r2SCAN meta-GGA gives NiPdSi2 (P21/m) a formation energy per atom of -0.47 eV atom⁻¹. r2SCAN meta-GGA gives Nb3SbTe3 (P63/m) a B0 of 68 GPa. Boltzmann equation in the hybrid HSE06 predicts that monoclinic Ni3LiO4 (C2/m) (remark: without scattering by spins) has a ratio of largest to smallest principal lattice thermal conductivity at 300 K from the phonon Boltzmann equation at the HSE06 level of 1.39, a LTC in the most thermally resistive direction at 300 K from the phonon Boltzmann equation at the HSE06 level of 8.09 W/m-K and a directionally averaged HSE06 κL at 300 K of 9.9 W/m-K. DFT (PBEsol) predicts that monoclinic Ga3ZnMg3 (C2/m) has a formation energy per atom of -0.14 eV atom⁻¹. r2SCAN meta-GGA predicts that tetragonal ZnSmAsO (P4/nmm) has a formation energy per atom of -2.03 eV atom⁻¹. r²SCAN+rVV10 predicts that GdMnSi (P4/nmm) has a formation energy per atom of -0.67 eV atom⁻¹. r2SCAN meta-GGA gives hexagonal CuCaAs (P63/mmc) a lattice thermal conductivity along the most conductive direction at 300 K (BTE, r2SCAN) of 6.53 W/m-K. Boltzmann equation in PET-MAD, on a structure that the potential relaxed and DFT didn't gives hexagonal gallium selenide (GaSe) (P63/mmc) (temperature: 300) a direction-averaged lattice thermal conductivity at 300 K from the phonon BTE with a machine-learning interatomic potential of 21.61 W/m-K, a phonon thermal conductivity in the direction of highest conductivity at 300 K from Boltzmann transport calculations with an ML potential of 31.55 W/m-K, a smallest eigenvalue of κ_lat (ML potential, phonon BTE, T = 300 K) of 1.75 W/m-K, a κL,max/κL,min at 300 K (MLIP, BTE) of 18.06, a mean lattice contribution to the thermal conductivity at 300 K with all elements monoisotopic (Boltzmann equation, machine-learnt potential) of 22.82 W/m-K and an average phonon linewidth-to-frequency ratio at 300 K from the Boltzmann transport equation with a machine-learned interatomic potential of 0.70 %. Measurements on GaSe (P-6m2) find a thermal conductivity of 2 W/(m K) (single crystal, along c, 300 K, read from curves of Guseinov & Rasulov 1966). rev-vdW-DF2 predicts that TaAl5 (P4/nmm) has a magnetic moment per atom of 0.00 μB per atom. r²SCAN+rVV10 predicts that orthorhombic antiperovskite Ba3GeO has a theoretical density of 5.46 g/cm^3, a formation energy with respect to competing phases of -34 meV/atom and a cohesive energy (E_coh) of 4.28 eV atom⁻¹. Boltzmann equation in r²SCAN+U gives LaCrPO6 (Cc) (remark: without scattering by spins) a ratio of the largest to the smallest principal lattice thermal conductivity at 300 K in r2SCAN with a Hubbard U correction of 1.62, a smallest principal value of the r2SCAN+U lattice thermal conductivity tensor at 300 K of 2.91 W/m-K and an average lattice thermal conductivity at 300 K from the Boltzmann transport equation with r2SCAN+U of 3.94 W/m-K. r²SCAN+U with independent particles and r²SCAN+U's gap gives LiMnTiO4 (Imma) a variation of the optical absorption onset with polarisation of 0.06 eV, an IPA optical dielectric constant of 5.30, an absorption coefficient at 589 nm of 4.34 per μm and a photovoltaic efficiency limit for an absorber thickness of 50 nm of 9.5 %.